Simulation summary

- GdPd in Cmcm: vdW-DF3-opt2 (remark: in its own antiferromagnetic order) magnetic moment 0.0 μB per atom
- wolframite NiWO<sub>4</sub>: DFT (r2SCAN) formation enthalpy -2.0 eV atom⁻¹ [experiment: formation enthalpy = -270.9 kcal/mol (298 K)]
- ZnIn<sub>2</sub>Te<sub>4</sub> in I-4: revPBE+D3 volume 32 Å^3/atom
- tetragonal AgGaS<sub>2</sub>: HSE06+D3 volume 21 Å^3/atom [experiment: volume = 21.15 Å³/atom (diffraction)]